r²SCAN predicts that FeSi-type cobalt monosilicide has an enthalpy of formation of -0.49 eV/atom. As measured, it has a formation enthalpy of -0.52 eV/atom (298 K).
PBE predicts that Mg2CdZnO4 (space group R-3m) (remark: doubtful: it includes the strain energy of another functional's geometry) has an enthalpy of formation of -1.90 eV/atom.
r²SCAN gives hexagonal ordered Ta0.5Nb0.5C (space group P-6, no. 174) (remark: doubtful: the cell's symmetry or starting geometry may have kept it from a lower structure) an enthalpy of formation of -0.21 eV/atom.
PBE+D3(BJ) gives monoclinic PtSe2Te2Zr (space group Pm, no. 6) an enthalpy of formation of -0.72 eV/atom.
PBE gives trigonal LaY (space group P3m1, no. 156) an enthalpy of formation of 0.01 eV/atom.
PET-OMat-S (machine-learned potential) gives NaCl-type yttrium monosulfide an enthalpy of formation of -2.02 eV/atom.
LDA predicts that orthorhombic MoSi6W2 (space group C222, no. 21) (remark: doubtful: it includes the strain energy of another functional's geometry) has an enthalpy of formation of -0.43 eV/atom.
vdW-DF-C09 gives galena (lead sulfide) (space group Fm-3m, no. 225) (remark: doubtful: it includes the strain energy of another functional's geometry) an enthalpy of formation of -0.74 eV/atom. In the lab, it shows a formation enthalpy of -100 kJ/mol (298 K).
PET-MAD-S 1.6+D3(BJ) (machine-learned potential) predicts that InSe (space group Pnnm) has an enthalpy of formation of -0.65 eV/atom. When InSe (phase not stated) is measured, the formation enthalpy is -0.611 eV/atom (298 K, combustion calorimetry).
MACE-MPA-0+D3(BJ) (machine-learned potential) gives monoclinic CdHgS4Zn2 (space group Pm, no. 6) an enthalpy of formation of -0.62 eV/atom.
PBE predicts that trigonal Cd2Mg2Se3Te (space group P3m1, no. 156) has an enthalpy of formation of -0.85 eV/atom.
rev-vdW-DF2 predicts that a sheet of Ge2Sb2S5 (space group P-3m1) (1 layer) has an enthalpy of formation of -0.32 eV/atom.
r²SCAN+D3(BJ) predicts that InGaSeTe (space group R3m) has an enthalpy of formation of -0.54 eV/atom.
PBEsol gives trigonal Cd4Mg2SSe5 (space group P3m1, no. 156) (remark: doubtful: it includes the strain energy of another functional's geometry) an enthalpy of formation of -0.78 eV/atom.
optB86b-vdW gives tetragonal gallium telluride (GaTe) (space group I4/mcm, no. 140) (remark: doubtful: it includes the strain energy of another functional's geometry) an enthalpy of formation of -0.23 eV/atom. Experimentally, GaTe (C2/m) has a formation enthalpy of -78 kJ/mol (298 K, calorimetry).
PET-MAD-S 1.6 (machine-learned potential) predicts that monoclinic Al2In2SSe5 (space group C2, no. 5) has an enthalpy of formation of -0.79 eV/atom.
PBEsol gives C54-titanium disilicide (remark: doubtful: it includes the strain energy of another functional's geometry) an enthalpy of formation of -0.66 eV/atom. In the lab, TiSi2 (Fddd) shows a formation enthalpy of -171 kJ/mol (solute-solvent drop calorimetry).
PBEsol predicts that orthorhombic Hf2N5TiWZr (space group Imm2, no. 44) has an enthalpy of formation of -1.58 eV/atom.
PET-OMat-S (machine-learned potential) predicts that monoclinic Al3B5N8 (space group Cm, no. 8) has an enthalpy of formation of -1.00 eV/atom.
PET-OMat-S (machine-learned potential) predicts that orthorhombic MoRb4S2Se2 (space group Cmm2, no. 35) has an enthalpy of formation of -0.85 eV/atom.
MACE-MPA-0 (machine-learned potential) predicts that hexagonal CoFeSn2 (space group P6/mmm, no. 191) has an enthalpy of formation of -0.07 eV/atom.
LDA predicts that orthorhombic strontium zirconate (SrZrO3) (space group Imma, no. 74) (remark: doubtful: it includes the strain energy of another functional's geometry) has an enthalpy of formation of -3.68 eV/atom. Measurements on SrZrO3 (orthorhombic perovskite, Pnma) find a formation enthalpy of -1768 kJ/mol, or -3.664 eV/atom (powder, 298.15 K, emf third-law analysis combined with binary oxide data).
SevenNet-l3i5 (machine-learned potential) predicts that tetragonal Al3CuNiPt (space group P4mm, no. 99) has an enthalpy of formation of -0.62 eV/atom.
MACE-MPA-0 (machine-learned potential) gives monoclinic Cu3In2O6Y (space group C2/m, no. 12) an enthalpy of formation of -1.66 eV/atom.